Simulation summary

r2SCAN meta-GGA run on TiCo4Au intermetallic (No. 216), Ag atom occupying an Au lattice site (AgAu), 1-in-4 replacement (remark: doubtful) finished: density of states within about 0.4 eV of the Fermi energy = 0.937 states/eV per atom, spin polarization ratio near the Fermi energy = -52.39 %, cell spin magnetic moment = 22.63 Bohr magnetons, maximum local spin moment = 1.773 Bohr magnetons
r2SCAN meta-GGA run on Zr2Nb2C3 (zirconium niobium carbide) (No. 160), neutral interstitial C (C_i), cell size N_atoms = 28 finished: density of states within about 0.4 eV of the Fermi energy = 0.376 states/eV per atom
r2SCAN meta-GGA run on gamma′-Co4N finished: density of states within about 0.4 eV of the Fermi energy = 0.869 states/eV per atom, spin polarization ratio near the Fermi energy = -78.70 %, maximum local spin moment = 2.108 Bohr magnetons [expt.: Co4N (Pm-3m): ordered moment = 1.75 μB (film, for Co, 17 K, polarised neutron reflectivity at 0.5 T)]
r2SCAN+SOC run on CaPt2O4 (calcium platinum oxide) (No. 131) finished: density of states within about 0.4 eV of the Fermi energy = 0.524 states/eV per atom
GGA-PBEsol run on ordered Hf0.375Zr0.375Ti0.25N (No. 8), neutral Ti vacancy defect (VTi) (site 2 of 2), cell size N_atoms = 48 finished: density of states within about 0.4 eV of the Fermi energy = 0.317 states/eV per atom
HSE12s run on In3Se2S2 (R3m) finished: density of states within about 0.4 eV of the Fermi energy = 0.295 states/eV per atom
r2SCAN meta-GGA run on Pd4Ag5 intermetallic (No. 139), Mg atom occupying an Ag lattice site (MgAg) (next to 6 Ag and 6 Pd), 1-in-15 replacement (remark: doubtful) finished: density of states within about 0.4 eV of the Fermi energy = 0.393 states/eV per atom
WC run on AgTlO2 (silver thallium oxide) (No. 166) finished: density of states within about 0.4 eV of the Fermi energy = 0.291 states/eV per atom